Calculated properties

Q: What does HSE06 give for intermetallic NbPtAg4 (F-43m, no. 216) (remark: without LO-TO splitting)?
A: The highest-frequency Γ mode without LO–TO splitting is 326 1/cm.

Q: What does HSE06 give for iron nickel silicide (FeNiSi2) (P4/mmm, no. 123) (remark: without LO-TO splitting)?
A: The highest-frequency Γ mode without LO–TO splitting is 364 1/cm.

Q: What does LC-ωPBE give for bismuth niobium oxide (BiNbO4) (C2/c, no. 15) ((001) biaxial strain, ε = +2%) (remark: without LO-TO splitting)?
A: The highest-frequency Γ mode without LO–TO splitting is 822 1/cm.
Measurements on unstrained BiNbO4 (Pnna) find a highest zone-centre phonon of 894 cm⁻¹ (powder, Raman scattering at room temperature).

Q: What does GGA-PBEsol give for Bi2O2Se (I4/mmm) (+1.5% shear strain between [001] and [110]) (remark: without LO-TO splitting)?
A: The highest-frequency Γ mode without LO–TO splitting is 432 1/cm.

Task: estimate the GGA-PBEsol result for TaMo4VC3 (P3m1) (remark: without LO-TO splitting).
Answer: highest-frequency Γ mode without LO–TO splitting 685 1/cm

Task: estimate the r²SCAN result for NaHClBr (Cm, no. 8) (remark: without LO-TO splitting).
Answer: highest-frequency Γ mode without LO–TO splitting 1338 1/cm

Task: estimate the PET-MAD-S 1.6 (machine-learned potential) result for L12-ordered Au3Cu ((110) biaxial strain, ε = -1%) (remark: without LO-TO splitting).
Answer: highest-frequency Γ mode without LO–TO splitting 158 1/cm

Task: estimate the r²SCAN result for CaCu5-type SrPt5 ((10-10) biaxial strain, ε = -1.2%) (remark: without LO-TO splitting).
Answer: highest-frequency Γ mode without LO–TO splitting 214 1/cm

Q: What does r²SCAN give for In4Sb3P (Cm) (-1% uniaxial strain along [001]) (remark: without LO-TO splitting)?
A: The highest-frequency Γ mode without LO–TO splitting is 285 1/cm.

Q: What does GGA-PBEsol give for RbICl2 (P6_3/mmc, no. 194) (remark: without LO-TO splitting)?
A: The highest-frequency Γ mode without LO–TO splitting is 283 1/cm.

Task: estimate the r²SCAN result for GdGa3O6 (R3) (+2.4% uniaxial strain along [0001]) (remark: without LO-TO splitting).
Answer: highest-frequency Γ mode without LO–TO splitting 683 1/cm

Q: What does r2SCAN+rVV10 give for Sn2STe (Pmn21) (remark: without LO-TO splitting)?
A: The highest-frequency Γ mode without LO–TO splitting is 262 1/cm.

Q: What does GGA-PBEsol give for TaSi4GeC4 (Cm, no. 8) (remark: without LO-TO splitting)?
A: The highest-frequency Γ mode without LO–TO splitting is 811 1/cm.

Task: estimate the SevenNet-l3i5 (machine-learned potential) result for intermetallic RuAl2 (Fm-3m, no. 225) (remark: without LO-TO splitting).
Answer: highest-frequency Γ mode without LO–TO splitting 251 1/cm

Q: What does r²SCAN give for rubidium potassium oxide (RbKO2) (C2/c, no. 15) (remark: without LO-TO splitting)?
A: The highest-frequency Γ mode without LO–TO splitting is 834 1/cm.

Task: estimate the rVV10 result for Sn2NbS3Se3 (P3m1, no. 156) (at 2 GPa) (remark: without LO-TO splitting).
Answer: highest-frequency Γ mode without LO–TO splitting 332 1/cm